Simulation summary

DFT-PBEsol run on ScInGa2Al4O12 (space group P1) finished: mixing enthalpy with respect to Cm InGaAl2O6 and Cm ScGaAl2O6 = 2.002 meV per atom
vdW-DF-cx run on TiGeSi (space group Fdd2), (010) surface, 10.8 Å film (remark: doubtful: it includes the strain energy of another functional's geometry) finished: surface energy = 2.1 J/m^2
rVV10 run on α-tin monosulfide finished: lattice constant a = 11.53 angstrom, cell length b = 4.066 angstrom, cell parameter along the c axis = 4.431 angstrom [experiment: a = 11.19, b = 3.98, c = 4.33 Å (295 K, synchrotron powder XRD, on the paper's own axes)]
PET-OMat-S (machine-learned potential) run on WGeSi (space group Fmm2, #42), neutral germanium vacancy (V_Ge) (next to 2 Ge, 3 Si and 5 W), pure-element reservoirs, 27-atom supercell finished: defect formation enthalpy ΔHf = 1.4 eV